Compound  Symmetry  Case  Functional  Remark  Result  measured
TaNbRu  No. 42  -  optB86b-vdW  doubtful: the average over energy may be far from the value at the Fermi level itself, and can even change the other way  density of states within about 0.4 eV of the Fermi energy 0.877 states/eV per atom  -
Rb2TeO4  No. 139  neutral F interstitial (F_i), cell size N_atoms = 35  r2SCAN+rVV10  -  calculated widest band gap in the vicinity of the Fermi level 1.806 eV; calculated HOMO-LUMO gap 0.025 eV  -
Ta2W3MoN6  Cm  neutral O interstitial, 36-atom cell  r²SCAN  -  largest displacement of a host atom 0.662 angstrom  -
ordered SrS0.8Se0.2  No. 12  -  M05  -  calculated widest band gap in the vicinity of the Fermi level 4.554 eV; calculated HOMO-LUMO gap 4.554 eV  -
ordered Na0.625Li0.375  No. 229  -  HSE12s  -  density of states within about 0.4 eV of the Fermi energy 0.448 states/eV per atom  -
AlIn3PAsSb2  Amm2  -  OFR2  -  ΔH_f -0.2 eV atom⁻¹  -
YAgSi  No. 62  -  PET-MAD-S 1.6 (machine-learned potential)  -  atomic volume 20 Å³ per atom  -
RbCd4P2As  R-3m  -  SG4  -  arithmetic mean of the Voigt and Reuss shear moduli 22.48 GPa; Hill-averaged Young's modulus 57.40 GPa; C11 87.50 GPa; C12 37.63 GPa; C13 22.55 GPa  -
PtHg4Cu3  No. 47  -  AM05  -  density of states within about 0.4 eV of the Fermi energy 0.302 states/eV per atom  -
MoCoPt14  No. 123  neutral Pt vacancy (VPt) (site 4 of 5), cell size N_atoms = 32  PBEsol+DMFT  -  largest long-lived d-shell local moment in the paramagnetic state 1.797 μB; maximum short-time (τ = 0) d-shell moment 1.983 μB  -
Cd4HgSeTe4  No. 8  -  PET-MAD-S 1.6 (machine-learned potential)  -  bulk modulus K 40 GPa  -
RhCo3Al4  No. 123  -  GGA-PBEsol  -  density of states within about 0.4 eV of the Fermi energy 0.455 states/eV per atom  -
LaOsGe3  No. 107  (100) surface, d_slab = 17.7 Å  GGA-PBEsol  -  density of states within about 0.2 eV of the Fermi energy 0.419 states/eV per atom  -
CuAu-I-type MnPd  -  -  PBEsol+DMFT  -  largest long-lived d-shell local moment in the paramagnetic state 3.972 μB; maximum short-time (τ = 0) d-shell moment 4.054 μB  -
Pb4Hf3TiO12  No. 6  -  optB88-vdW  doubtful: it includes the strain energy of another functional's geometry  ΔH_f -2.8 eV atom⁻¹  -
MgZn2-type ScTc2  -  -  HSE  -  calculated E_gap 0.0 eV  band gap = 0 eV (a metal, no gap)
Rh2NiZn3  P-3m1  -  GGA-PBEsol  -  C33 352.0 GPa; C44 62.42 GPa; polycrystalline Poisson's ratio ν (Hill average) 0.328; aggregate compressional wave velocity V_P 5.365 km s⁻¹; polycrystalline transverse sound velocity 2.712 km s⁻¹; θ_D^el 388.6 K  -
K2Pt  No. 225  (110) surface, d_slab = 10.6 Å  r²SCAN  -  calculated E_gap 1.4 eV  -
MgScIrPt  No. 99  neutral Ir vacancy (VIr), supercell size: 32 atoms, reference: pure elements  MACE-MPA-0 (machine-learned potential)  -  ΔE_f 1.3 eV  -
CuAl5  No. 123  (101) surface, d_slab = 13.6 Å  HSE  doubtful  density of states within about 0.2 eV of the Fermi energy 0.352 states/eV per atom  -
CaInGe  P63/mmc  Ta substituting for Ca (next to 6 Ge), 25% Ta  r²SCAN  -  unit-cell edge length a 4.538 angstrom; mean dopant-site bond length (CN = 6) 2.784 angstrom; change in average atomic volume -4.703 %  -
Rb2KAs  P63/mmc  Si substituting for As, 1 in 8  GGA-PBEsol  -  substitutional energy 2.5 eV  -
CuInS2  No. 160  P-on-S substitution (PS) (next to 1 Cu and 3 In), substituted fraction x = 1/14  N12  -  substitutional energy 0.3 eV  -
InAl2NP2  No. 44  -  SevenNet-0 (machine-learned potential)  -  atomic volume 19 Å³ per atom  -
Zr4AlAs  No. 124  neutral N interstitial (N_i), supercell size: 24 atoms, reference: pure elements  PET-OMAD-S (machine-learned potential)  -  ΔE_f -2.3 eV  -
SrIr4Ga2Ge4  I-42m  -  SevenNet-0 (machine-learned potential)  -  bulk modulus K 139 GPa  -
TaW6Al  P4/mmm  Zn substituting for Al, 1 in 4  r²SCAN  -  unit-cell edge length a 4.486 angstrom; lattice constant c 6.355 angstrom; mean dopant-site bond length (CN = 8) 2.735 angstrom; change in average atomic volume -0.067 %  -
La4ZnAl2  R-3m  (10-11) surface, 8.9 Å film  HISS  -  density of states within about 0.2 eV of the Fermi energy 0.651 states/eV per atom  -
Ca2Ir2Al3  No. 12  neutral Ca antisite on the Al site (CaAl) (next to 2 Al and 4 Ir), supercell size: 28 atoms, reference: pure elements  OFR2  doubtful: it includes the strain energy of another functional's geometry  ΔE_f 2.1 eV  -
Pt3Al  Pm-3m  Cr substituting for Al, 1 in 8  r²SCAN  -  substitutional energy 1.8 eV  -
Ba4Ga8PSe15  No. 3  -  r²SCAN  -  largest on-site spin moment 0.449 μB  -
Sc4SbS3  No. 194  neutral Sc antisite on the Sb site (ScSb), supercell size: 48 atoms, reference: pure elements  GGA-PBEsol  doubtful  ΔE_f 2.6 eV  -